First-principles data

## orthorhombic niobium ruthenium oxide (NbRuO<sub>4</sub>) (Cmmm)
PET-OMat-S (machine-learned potential) results
average volume per atom: 11.5 Å³ per atom

## rhombohedral Al<sub>2</sub>BIn<sub>2</sub>N<sub>5</sub> (R3m), at 6 GPa
PET-OMat-S (machine-learned potential) results
average volume per atom: 11.4 Å³ per atom

## orthorhombic intermetallic Ru<sub>2</sub>IrNi (Pmm2), +1% uniaxial strain along [100]
AM05 results
average DOS within approximately ±0.2 eV of the Fermi level: 1.178 states/eV per atom
average v<sub>F</sub>: 3.113 10⁵ m/s

## orthorhombic N<sub>2</sub>OSi<sub>2</sub> (Cmc2<sub>1</sub>), +1% uniaxial strain along [100]
PET-OMat-S (machine-learned potential) results
energy difference ΔE with respect to the unstrained lattice: 1.002 meV per atom
σ (uniaxial, tension positive): 2.700 GPa

## monoclinic Ge<sub>3</sub>O<sub>8</sub>Sn (C2/m)
PBEsol results
m<sub>h</sub>* (harmonic average over directions): 1.327 mₑ

## orthorhombic GeO<sub>4</sub>Sn (Cmmm)
PBEsol results
incompressibility: 210 GPa

## trigonal sodium lithium sulfide (NaLiS<sub>2</sub>) (P3m1), +1% biaxial strain in the (0001) plane
PBEsol+D3 results
remark: doubtful
m<sub>h</sub>* (harmonic average over directions): 1.259 mₑ

## trigonal indium gallium aluminum nitride (InGa<sub>3</sub>Al<sub>2</sub>N<sub>6</sub>) (P3m1), +2% biaxial strain in the (11-20) plane
PBEsol results
calculated minimum vertical band gap: 0.764 eV

## tetragonal intermetallic TaNbRu<sub>2</sub> (P4/mmm), +3% biaxial strain in the (100) plane
PBE results
remark: doubtful
average v<sub>F</sub>: 3.763 10⁵ m/s

## orthorhombic Mo3ReS8 (No. 25), biaxial ε_∥ = -4.5%, (010) plane
PBE results
remark: doubtful: the average over energy may be far from the value at the Fermi level itself, and can even change the other way
average DOS within approximately ±0.4 eV of the Fermi level: 0.212 states/eV per atom

## cubic perovskite BaO<sub>3</sub>Ti, +0.5% uniaxial strain along [110]
rigid-ion Morse (force field) results
average volume per atom: 12.9 Å³ per atom
observed: unstrained BaO3Ti (Pm-3m): volume = 13.14 Å³/atom (298 K, diffraction)

## Ba3Ru2O7 (I4/mmm)
r²SCAN results
remark: doubtful: it includes the strain energy of another functional's geometry
ΔE<sub>f</sub>: -2.19 eV atom⁻¹

## orthorhombic niobium oxide (Nb<sub>2</sub>O<sub>5</sub>) (Pmmn), -1.2% biaxial strain in the (001) plane
PBE results
mean in-plane normal stress in the tension-positive convention: -4.692 GPa

## monoclinic GeIn<sub>2</sub>O<sub>7</sub>Si (Cm), +1.6% biaxial strain in the (100) plane, other dimensions held
PBEsol results
avg. NN distance r<sub>NN</sub>: 1.776 Å
d<sub>min</sub>(Ge–first shell): 1.754 Å
distance from germanium to the furthest atom in its first coordination sphere: 1.773 Å

## fcc Fe
r²SCAN results
remark: not the ground state; doubtful
average volume per atom: 12.1 Å³ per atom
observed: volume = 11.89 Å³/atom (diffraction)

## Mn3CdZn2 (Cmmm)
MACE-MPA-0 (machine-learned potential) results
ΔE<sub>f</sub>: 0.14 eV atom⁻¹

## rhombohedral titanium bismuth cobalt oxide (TiBiCo<sub>2</sub>O<sub>6</sub>) (R3)
r²SCAN results
largest atomic spin magnetic moment: 2.503 Bohr magnetons

## orthorhombic intermetallic TiMo<sub>2</sub> (Fmmm), +1.5% biaxial strain in the (010) plane
MACE-MPA-0 (machine-learned potential) results
average volume per atom: 16.0 Å³ per atom

## delafossite AgLuO<sub>2</sub>, +1% uniaxial strain along [11-20]
PET-OMat-S (machine-learned potential) results
average volume per atom: 15.8 Å³ per atom

## trigonal S<sub>2</sub>SeZn<sub>3</sub> (P3m1), P3m1 order with 17% unlike pairs
Stillinger-Weber (force field) results
relative energy vs. the P3m1 ordering with 33% heteroatomic pairs: -1.262 meV per atom

## rhombohedral Sb<sub>2</sub>Te<sub>3</sub> (R-3m), +1.5% uniaxial strain along [11-20]
PBE+D3(BJ) results
lattice parameter c: 29.64 Å
ρ<sub>calc</sub>: 6.582 g/cm3
avg. NN distance r<sub>NN</sub>: 3.034 Å
d<sub>min</sub>(Te–first shell): 3.004 Å
distance from tellurium to the furthest atom in its first coordination sphere: 3.157 Å
average Poisson strain: -0.500 %
observed: unstrained Sb2Te3 (Bi2Te3-type rhombohedral, R-3m): a = 4.267, c = 30.451 Å (300 K, hexagonal setting, neutron powder diffraction); unstrained Sb2Te3 (R-3m): density = 6.5 g/cm³ (300 K)

## Ga2Al2N3P (P3m1)
PBE results
a: 3.319 Å
lattice parameter c: 11.05 Å
ρ<sub>calc</sub>: 4.196 g/cm3
avg. NN distance r<sub>NN</sub>: 1.999 Å

## B1 PbSe, +1.6% biaxial strain in the (110) plane, other dimensions held
LDA results
remark: doubtful: the gap is so narrow that the bands may be crossed or inverted
calculated E<sub>gap</sub>: 0.03 eV
observed: unstrained PbSe (halite, Fm-3m): band gap = 0.27 eV

## wurtzite CdTe (P6<sub>3</sub>mc)
HSE06@PBE results
calculated minimum vertical band gap: 1.450 eV
observed: CdTe (P63mc): band gap = 1.47 eV (film, UV-Vis absorption)